{"formula": "Al₃BP₄", "sg": "P4̄3m", "xc": "HSE06@PBE", "calculated bandgap energy [eV]": 1.8}
{"formula": "indium(III) arsenide", "case": "under 4.5 GPa", "experiment": "InAs (zinc blende, F-43m) at ambient pressure: highest zone-centre phonon = 217.3 cm⁻¹ (300 K, Raman)", "xc": "GGA-PBEsol", "remark": "without LO-TO splitting", "highest optical phonon frequency at Γ [1/cm]": 229}
{"formula": "W₂Ti", "sg": "P3̄m1", "xc": "GGA-PBEsol", "cell parameter a [Å]": 4.436, "lattice parameter c [Å]": 2.746, "ρ [g/cm3]": 14.74, "mean NN distance [Å]": 2.707}
{"formula": "AlB₂N₂P", "sg": "I4̄m2", "xc": "SevenNet-0 (machine-learned potential)", "remark": "doubtful: it relaxed to a cell whose proportions differ from the given one's by over 8%; without LO-TO splitting", "highest optical phonon frequency at Γ [1/cm]": 803}
{"formula": "ZnBeS₂", "sg": "P4̄m2", "case": "uniaxial strain ε = -1.2% along [100]", "xc": "LDA", "cell volume per atom [Å3/atom]": 16}
{"formula": "wurtzite cadmium(II) sulfide", "sg": "P6₃mc", "case": "+1% biaxial strain parallel to (0001)", "experiment": "unstrained CdS (greenockite, P63mc): thermal conductivity = 14 W/(m K) (in the basal plane); unstrained CdS (wurtzite, P63mc): thermal conductivity = 0.16 W/(cm K) (298 K), thermal conductivity = 20 W/(m K) (along c)", "xc": "GGA-PBEsol", "lowest optical-branch frequency at the BZ center (negative for an imaginary mode) [1/cm]": 44.92, "average lattice thermal conductivity at 300 K [W/m-K]": 14.46, "phonon thermal conductivity perpendicular to the c-axis at 300 K [W/m-K]": 14.52, "lattice contribution to the c-axis thermal conductivity at 300 K [W/m-K]": 14.35, "lattice thermal conductivity (κ_xx + κ_yy + κ_zz)/3 at 300 K with one isotope per element [W/m-K]": 15.21}
{"formula": "hexagonal zinc(II) sulfide", "experiment": "bulk modulus = 76 GPa (single crystal)", "xc": "GGA-PBEsol", "B_0 [GPa]": 79}
{"formula": "anti-CdCl2-type cesium monoxide", "sg": "R3̄m", "case": "under 3 GPa", "xc": "mBJ", "reciprocal of the direction-averaged inverse hole effective mass [m_e]": 1.557}